Simulation summary

At the DFT-PBEsol level, Al2HfN4Zn in I-42m shows a Voigt–Reuss–Hill shear modulus of 72.76 GPa, an E_VRH of 192.3 GPa, an elastic constant C11 of 226.9 GPa, an elastic constant C12 of 149.5 GPa and an elastic constant C13 of 150.8 GPa.

According to DFT-r2SCAN, Mo2Ta in Fd-3m has an average volume per atom of 16.9 Å3/atom.

According to SOGGA11, Co4Pt5 in I4/mmm has a mean density of states in a window of roughly ±0.2 eV centred on EF of 1.031 states/eV per atom, a spin polarization near the Fermi level of -40.66 % and a maximum local spin moment of 1.831 Bohr magnetons.

Experimentally, unstrained NSc (Fm-3m) has a band gap of 0.9 eV. At the DFT-r2SCAN level, cubic NSc (-0.75% (110) biaxial strain) shows a calculated band gap Eg of 0.27 eV.

According to DFT-HSE06, Ag2MnSSe3Si in Cm has an electron effective mass of 0.24 mₑ.

Experiment gives SrSnO3 (Pnma) a volume of 13.13 Å³/atom (diffraction). At the DFT-PBEsol level, orthorhombic SrSnO3 in Pnma shows an average volume per atom of 13.2 Å3/atom.

According to DFT-PBEsol, FeGaRu in Amm2 has an average volume per atom of 12.5 Å3/atom.

According to vdW-DF-C09, CuNi2Ru3 in P4mm (in the Co3Ni2Cu lattice) has a mean density of states in a window of roughly ±0.2 eV centred on EF of 1.021 states/eV per atom.